1. Li3NbO4 (I4/mmm): r2SCAN+D3(BJ) volume per atom 8.7 A^3/atom [observed: Li3NbO4 (C2/m): volume 9.48 Å³/atom (300 K, diffraction)]
2. vanadium iridium carbide V2IrC (P6_3/mmc), (11-20) face, 7.1 Å thick layer: r2SCAN+SOC density of states within about 0.2 eV of the Fermi energy 0.739 states/eV per atom